First-principles data

r²SCAN gives Rb2SnF6 [P-3m1] a modulus of rigidity of 15 GPa and an elastic modulus of 38 GPa. HSE predicts that PtGeSe [#29] has a calculated min. direct gap of 1.54 eV. r2SCAN+rVV10 gives K2OsTaO6 [#166] a ΔHf of -2.25 eV per atom. HSE gives Bi2Hg3S2Cl8 [#12] a calculated min. direct gap of 4.12 eV. In experiments on Bi2Hg3S2Cl8 (C2/m), the band gap is 3.26 eV (optical measurement). r2SCAN+rVV10 gives Mg2CdF6 [#148] a density of 4.33 g/cm³ and a cohesive energy (E_coh) of 4.41 eV per atom. r²SCAN gives ScTiSi [#129] a magnetic moment of 0.17 Bohr magnetons per atom. HSE06+D3 gives WIBr2 [#38] a calculated min. direct gap of 1.94 eV and a density of 6.63 g/cm³. HSE gives CuOsF6 [#2] a maximum local magnetic moment of 1.02 μ_B and a Js of 0.00 T. GGA-PBE predicts that Al3BC [#194] has a modulus of rigidity of 128 GPa and an elastic modulus of 296 GPa. r²SCAN predicts that MoAl12 [#204] has a volume per atom of 16.5 A^3/atom. r²SCAN predicts that Ta2NbN3 [P-62m] has a bulk modulus B0 of 323 GPa. GGA-PBE gives CsRbSe [#62] a volume per atom of 48.0 A^3/atom. r²SCAN gives LiLaCdAs2 [#156] a ΔHf of -1.09 eV per atom. r²SCAN predicts that AgFe3Se5 [#1] has a density of 5.12 g/cm³ and a cohesive energy (E_coh) of 3.59 eV per atom. GGA-PBE predicts that CsYZnF6 [#74] has a ΔHf of -3.22 eV per atom. r²SCAN gives CaCuGe2O6 [#15] a ΔHf of -1.93 eV per atom. HSE predicts that Lu(BF4)F2 [#82] has a calculated min. direct gap of 10.30 eV. r²SCAN gives Ba2SiO3(CO3) [#4] a ΔHf of -2.82 eV per atom. r²SCAN predicts that MnNi3CuGa [C2] has a volume per atom of 11.7 A^3/atom. r2SCAN+U gives BaSr3Fe4O11 [#65] a magnetic moment of 0.00 Bohr magnetons per atom. r2SCAN+U+rVV10 predicts that KLaFeO3Br [#129] has a volume per atom of 17.9 A^3/atom. GGA-PBE gives Li3Al2 [R-3m] a density of 1.54 g/cm³, an energy relative to the most stable decomposition products of -8 meV atom⁻¹, a cohesive energy (E_coh) of 2.53 eV per atom and a total DOS at the Fermi energy of 0.20 per eV per atom. PBE against the same mixture predicts that Cd2SnS4 [#74] (compare: mixture) has an energy above the competing phase assemblage with the Perdew-Burke-Ernzerhof functional of 52 meV atom⁻¹. r²SCAN gives Sc7Cl12 [#146] a ΔHf of -2.10 eV per atom. r²SCAN predicts that Cu(OH)F [#33] has a magnetic moment of 0.00 Bohr magnetons per atom. r²SCAN gives Ba2Al2ZrO7 [C2/c] a ΔHf of -3.37 eV per atom. HSE gives CsI [Fm-3m] a calculated min. direct gap of 4.84 eV and a density of 3.58 g/cm³. In the lab, CsI (CsCl type, Pm-3m) shows a density of 4.51 g/cm³. In the lab, CsI (Pm-3m) shows a band gap of 6.2 eV. r²SCAN predicts that Li3Ag2F6 [#1] has a magnetic moment of 0.00 Bohr magnetons per atom. r²SCAN gives NaSnVO4 [#74] a magnetic moment of 0.00 Bohr magnetons per atom. r2SCAN+U predicts that Cr2V5O8 [C2/m] has a ΔHf of -2.20 eV per atom. HSE predicts that Ba2CeMoO6 [Fm-3m] has a calculated bandgap of 0.33 eV. r2SCAN+rVV10 gives MgAl2O4 spinel [#227] a ΔHf of -3.31 eV per atom. In the lab, it shows a formation enthalpy of -2306.2 kJ/mol (298 K).